Computed values

Within r2SCAN meta-GGA, Sc6Zn5 (space group Immm, No. 71) is found to have an absorption cross section per unit volume of a small sphere in water from 400 to 700 nm of 19 μm²/μm³ and an absorption cross section per unit volume of a small sphere in water from 700 to 1350 nm of 7.9 μm²/μm³.

V2IBr3 (space group C2/m) was studied in r2SCAN+U+rVV10, where its maximum sphere-projected spin moment equals 2.58 μB.

HgCrMoF6 (space group P-31c, No. 163) was studied in r2SCAN+U, where its abs(m_spin) on Cr (SOC) equals 2.43 μB, its abs(m_spin) on Mo (SOC) equals 1.77 μB and its total spin magnetization with SOC equals 6.00 μB per formula unit.

Tl2SnI4 (space group Cmmm, No. 65) was studied in r2SCAN+rVV10, where its electric field gradient (EFG) Vzz at thallium nuclei equals -4.59 ×10²¹ V/m², its EFG asymmetry (Tl) equals 0.42, its electric field gradient (EFG) Vzz at tin nuclei equals 0.70 ×10²¹ V/m² and its EFG asymmetry (Sn) equals 0.08.

Fr2LiTlF6 (space group Fm-3m) was studied in r2SCAN meta-GGA, where its avg. Bader charge (Fr) equals 0.94 e, its avg. Bader charge (Li) equals 0.94 e, its avg. Bader charge (Tl) equals 1.88 e and its avg. Bader charge (F) equals -0.78 e.

Within r2SCAN meta-GGA, Rh2Ir3 (space group I4/mmm, No. 139) is found to have an imaginary part of the interband dielectric function at 3 eV of 16 and an imaginary part of the interband dielectric function at 5 eV of 4.1.

Within r2SCAN meta-GGA, Hf4C3S (space group R-3m, No. 166) is found to have an absorption cross section per unit volume of a small sphere in water from 400 to 700 nm of 16 μm²/μm³ and an absorption cross section per unit volume of a small sphere in water from 700 to 1350 nm of 9.4 μm²/μm³.

Ag5Au6In (space group Immm, No. 71) was studied in r2SCAN meta-GGA, where its D(EF) equals 0.28 per eV per atom.

Tl3TmSb2Se6 (space group C2/m, No. 12) was studied in r2SCAN+rVV10 (remark: 4f levels left out), where its energy above the hull (EAH) equals 4 meV atom⁻¹, its ρ_calc equals 7.38 g/cm³ and its formation energy with SOC equals -0.755 eV atom⁻¹.

Ca2CrF6 (space group P21/c) was studied in r2SCAN+U, where its energy offset ΔE to the next same-spin valence band equals 0.00 eV.

BaAu2Br8 (space group I422) was studied in r2SCAN+rVV10, where its avg. Bader charge (Ba) equals 1.57 e, its avg. Bader charge (Au) equals 0.57 e and its avg. Bader charge (Br) equals -0.34 e.

Within r2SCAN meta-GGA, MgCo2Al3 (space group P4/mmm, No. 123) is found to have a L* (CIELAB colour) of 79, an a* (CIELAB colour) of 3, a color parameter b* of 3 and a colour coordinate C* (CIELAB) of 5.

Within r2SCAN meta-GGA, TiZn (space group Pmma, No. 51) (remark: metallic, and in good metals electrons carry most of the heat) is found to have a ratio of bulk modulus to shear modulus of 2.21, a longitudinal wave velocity of 5.46 km/s, a speed of sound (transverse waves) of 2.90 km/s, a mean sound speed of 3.24 km/s, a Debye temperature of 387 K and a minimum lattice thermal conductivity of 1.0 W/m·K.

Within r2SCAN meta-GGA, ScRuRhGa (space group Pmmm, No. 47) is found to have an unscreened Drude plasma energy of 5.03 eV, a lowest principal unscreened plasma frequency of 4.94 eV, a lowest volume plasmon energy Ep of 15.11 eV, an opaque-surface solar absorptance α_sol of 48 %, a T_lum (film thickness 10 nm) of 26 % and an energy width ΔE of the hyperbolic window of 0.00 eV.

Within r2SCAN meta-GGA, Zr2Ni21B6 (space group Fm-3m) is found to have a real dielectric function ε1(633 nm) of -0.70 and an ε2 at 633 nm of 20.

Within HSE06 hybrid DFT, LaTaON2 (space group Pmc2_1, No. 26) is found to have a calculated smallest direct gap of 2.46 eV, a calculated fundamental gap including spin–orbit effects of 2.00 eV and a calculated minimum direct band gap with spin-orbit coupling of 2.43 eV. In the lab, LaTaON2 (alloy, Imma) shows a band gap of 2.0 eV (optical measurement). In the lab, LaTaON2 (C2/m) shows a band gap of 1.99 eV (powder, diffuse reflectance).

VMnAs2 (space group P-3m1, No. 164) was studied in r2SCAN meta-GGA (remark: metallic, and in good metals electrons carry most of the heat), where its ratio of bulk modulus to shear modulus equals 1.57, its longitudinal wave velocity equals 5.11 km/s, its speed of sound (transverse waves) equals 3.00 km/s, its mean sound speed equals 3.32 km/s, its Debye temperature equals 387 K and its minimum lattice thermal conductivity equals 0.95 W/m·K.

Y7RhBr12 (space group R-3, No. 148) was studied in r2SCAN+rVV10, where its G equals 13.2 GPa, its Young modulus equals 32.2 GPa, its ν equals 0.22, its ρ_calc equals 4.55 g/cm³, its bulk modulus equals 18.0 GPa and its universal anisotropy index A^U equals 1.5.

Within r2SCAN shifted to the HSE06 gap, Li2Ca2P6O18·8H2O (space group P-1, No. 2) is found to have a direct optical absorption onset E_onset at 1 μm⁻¹ of 7.79 eV, a calculated energy difference ΔE (absorption onset minus band gap) of 0.45 eV, a direct optical absorption onset E_onset at 10 μm⁻¹ of 9.12 eV, an absorption coefficient at 589 nm from direct transitions of 0.00 per μm and an ideal solar conversion efficiency of a 0.5 micron thick PV cell without phonon-assisted absorption of 0.0 %.

Li2SrOsCl8 (space group P-1, No. 2) was studied in r2SCAN+rVV10, where its energy offset ΔE to the next same-spin valence band equals 0.43 eV.

UFe5Sn (space group Pnma, No. 62) was studied in r2SCAN meta-GGA, where its shortest Fe–Fe distance equals 2.47 Å, its minimum Fe–Sn interatomic distance equals 2.72 Å and its minimum U–Fe interatomic distance equals 2.88 Å.

RbNpIrO6 (space group Imma, No. 74) was studied in HSE06 hybrid DFT, where its calculated band-gap energy equals 1.11 eV.

Within r2SCAN meta-GGA, LaNi4Cu8 (space group I4/mmm, No. 139) is found to have an avg. Bader charge (La) of 1.53 e, an avg. Bader charge (Ni) of -0.24 e and an avg. Bader charge (Cu) of -0.07 e.

FrBH4 (space group F-43m, No. 216) was studied in r2SCAN meta-GGA, where its ΔEf equals -0.43 eV atom⁻¹.